First-principles data

InAlNSb (No. 156), (11-20) surface plane, 7.8 Å film by r2SCAN meta-GGA → average distance from each atom to its closest neighbor 2.100 Å, separation of the film's two opposite outermost atomic planes 7.381 Å, min. internuclear distance 1.787 Å
Ba5Ca (No. 123), Vac(Ba)^{0} (next to 8 Ba), 24-atom cell, Ca-rich by HSE06 hybrid DFT (remark: doubtful: it includes the strain energy of another functional's geometry) → formation energy 1.13 eV
CaTiN2 (No. 59), (100) surface plane, 7.2 Å film by r2SCAN meta-GGA → theoretical band-gap energy 1.81 eV
YCoSn (No. 62), (100) surface plane, 7.2 Å film by DFT (PBEsol) → specific surface energy 1.50 J m⁻²
Ti2Ru3Ga (P-3m1), (10-10) surface, 7.4 Å film by r²SCAN+SOC → average DOS within approximately ±0.2 eV of the Fermi level 0.532 states/eV per atom
B3N2P (I-4m2), (100) surface, 5.5 Å film by DFT (PBEsol) → specific surface energy 1.49 J m⁻²
Ge3SiO8 (C2), neutral O interstitial, 24-atom cell, from the pure elements by optB86b-vdW (remark: doubtful: it includes the strain energy of another functional's geometry) → formation energy 1.64 eV
WSTe (No. 216), (001) surface plane, 10.2 Å film by r²SCAN+D3(BJ) → average DOS within approximately ±0.2 eV of the Fermi level 0.539 states/eV per atom
MgGaNO (Pca21), (100) surface, 14.0 Å film by SOGGA → ionisation energy 4.94 eV
RbErO2 (R-3m) by DFT (PBEsol) → lattice parameter a 3.442 Å, c-axis length 19.23 Å [measured: a = 3.45, c = 19.4 Å (diffraction)]
Co8Si (I4/mmm) by AM05 → average DOS within approximately ±0.2 eV of the Fermi level 1.088 states/eV per atom, spin polarization near the Fermi level -58.08 %, largest atomic spin magnetic moment 1.415 μB
Zr3In2Al (No. 123) by SevenNet-0 (machine-learned potential) → mean atomic volume 21.4 Å^3/atom
Bi2Sb4SeTe8 (Cm), sheet, 1 layer by rVV10 → cleaving energy 0.43 J m⁻²
HgTl4S2 (P-1), I substituting for S, 1 in 10 by GAM (remark: doubtful) → energy of substitution -0.07 eV
Mg2Sc2Au3Zn (No. 115), Vac(Au)^{0} (site 3 of 3), 32-atom cell by DFT (PBEsol) → average DOS within approximately ±0.4 eV of the Fermi level 0.528 states/eV per atom
CsAsH (No. 12), (010) surface plane, 8.5 Å film by r2SCAN meta-GGA → ionisation energy 2.58 eV
Ga6S6TeSe2 (No. 12) by HSE06+D3(BJ) → theoretical band-gap energy 0.00 eV
Sn6SiO8 (F-43m), V substituting for Si, 1 in 4 by DFT (PBEsol) (remark: doubtful) → energy of substitution 1.73 eV
ordered TiIn0.5Al0.5 (No. 123) by HISS → elastic constant C33 197.1 GPa, elastic constant C44 102.1 GPa, polycrystalline Poisson's ratio ν (Hill average) 0.223, speed of sound (longitudinal, polycrystalline) 6.308 km/s, transverse sound velocity vt of the polycrystalline aggregate 3.765 km/s, Debye temperature from elastic wave velocities 479.8 K
ZrTaC2 (No. 12), Vac(Ta)^{0}, 32-atom cell, from the pure elements by r2SCAN meta-GGA (remark: doubtful: it includes the strain energy of another functional's geometry) → formation energy 6.06 eV
TlSbSe2 (P1), S substituting for Se (site 2 of 4), 1 in 24 by DFT-LDA (remark: doubtful: it includes the strain energy of another functional's geometry) → energy of substitution -0.11 eV
VNi2Zn (P4/mmm) by r²SCAN+rVV10 → mean atomic volume 11.5 Å^3/atom
ScTeI, sheet by MS0 → theoretical largest gap near EF 1.299 eV, theoretical energy gap between occupied and unoccupied states 1.299 eV
Pt7Pd2 (No. 162), (0001) surface plane, 13.5 Å film by r2SCAN meta-GGA → average DOS within approximately ±0.2 eV of the Fermi level 1.970 states/eV per atom
FrAuI2Cl (No. 139), (100) surface plane, 4.1 Å film by HSE06 hybrid DFT → ionisation energy 6.30 eV
Hf3Zr3CoSb2 (No. 189) by BLYP → average DOS within approximately ±0.4 eV of the Fermi level 0.858 states/eV per atom
Sc3As2 (No. 62), Zn(As) (7-fold site), 1 in 16 by r2SCAN meta-GGA → average DOS within approximately ±0.4 eV of the Fermi level 0.752 states/eV per atom
Zr5TiN6 (No. 164) by HISS → average DOS within approximately ±0.4 eV of the Fermi level 0.287 states/eV per atom
SrInAlTe4 (No. 125) by PET-OMat-S (machine-learned potential) → formation energy per atom -0.81 eV per atom
Ag6AsPSe8 (Pm) by PET-MAD-S 1.6 (machine-learned potential) → transverse sound velocity vt of the polycrystalline aggregate 1.455 km/s, Debye temperature from elastic wave velocities 167.4 K
Sr2TaN3 (No. 15), (001) surface plane, 12.5 Å film by DFT (PBEsol) → theoretical smallest direct gap 1.843 eV
V3Al2C (P4132), Cd substituting for Al, 1 in 8 by MS-PBEl → average DOS within approximately ±0.4 eV of the Fermi level 0.489 states/eV per atom